Simulation summary

Calculations on NaCrTiS4 (Cm) (at 2.5 GPa) with DFT (r2SCAN) yield a net moment of 0.43 μB per atom.

With DFT (LDA), we obtain for ReTaSi (P$\bar{6}$2m) an energy of formation of -0.50 eV per atom.

Calculations on Ga7P2AsSb4 (R3m) with DFT (r2SCAN) yield a volume of 25.5 Å³ per atom.

Calculations on FeVF$_6$ (R$\bar{3}$) (+1% biaxial strain in the (0001) plane) with MACE-MPA-0 (machine-learned potential) (remark: without LO-TO splitting) yield a top optical phonon of 507 cm⁻¹.

Calculations on Nb$_3$Te$_2$ (I4/mmm) (+1% biaxial strain in the (001) plane) with HSE06+D3(BJ) (remark: without LO-TO splitting) yield a top optical phonon of 291 cm⁻¹.

With hybrid DFT (HSE06), we obtain for ordered Sc$_{0.8}$Ga$_{0.2}$N (I4/m) (on the lattice of Sc4InN5) a theoretical band gap of 1.67 eV.

Calculations on LaPbO$_2$F (P2$_1$/m) with SevenNet-0 (machine-learned potential) yield a lowest optical phonon at the zone centre (negative if imaginary) of 54.60 cm⁻¹.

With PET-OMat-S+D3(BJ) (machine-learned potential), we obtain for Ga$_4$BAs$_5$ (I$\bar{4}$m2) (on the lattice of Ga4BP5) (remark: without LO-TO splitting) a top optical phonon of 634 cm⁻¹.

Calculations on Ga$_{12}$Ru$_3$Fe (Amm2) (+1.2% biaxial strain in the (001) plane) with GW (G₀W₀@r2SCAN) yield a theoretical smallest direct gap of 0.651 eV.

With DFT (r2SCAN), we obtain for ZrNbCN (P21/m) a density of 7.421 g/cm³, a mean distance to the nearest neighbour of 2.237 Å, a lattice constant a of 5.561 Å, a lattice constant b of 3.208 Å, a lattice constant c of 5.595 Å and a β of the conventional cell of 109.6 °.

With r2SCAN+D3(BJ), we obtain for ZrS$_2$ (P6$_3$mc) (remark: without LO-TO splitting) a top optical phonon of 353 cm⁻¹. In experiments on ZrS2 (P-3m1), the highest zone-centre phonon is 335 cm⁻¹ (Raman at room temperature).

Calculations on Hf2S (P63/mmc) (-1.2% biaxial strain in the (10-10) plane) with MACE-MPA-0 (machine-learned potential) (remark: without LO-TO splitting) yield a top optical phonon of 286 cm⁻¹.

Calculations on InNb$_2$ (I4/mmm) with DFT (r2SCAN) yield a density of states within about 0.2 eV of the Fermi level of 0.742 states/eV per atom and a mean Fermi velocity of 3.738 10⁵ m/s.

With DFT-PBEsol, we obtain for Cu$_3$Ba$_2$P (Pmm2) (remark: without LO-TO splitting) a top optical phonon of 306 cm⁻¹.

With DFT-PBEsol, we obtain for AlBaSr$_2$ (P4mm) a volume of 42.2 Å³ per atom.

Calculations on NbHfYO$_6$ (P$\bar{3}$1c) with vdW-DF3-opt1 yield a shear modulus (Hill average) of 75.05 GPa, a Young's modulus (Hill average) of 194.6 GPa, an elastic constant C11 of 317.2 GPa, an elastic constant C12 of 152.0 GPa and an elastic constant C13 of 106.4 GPa.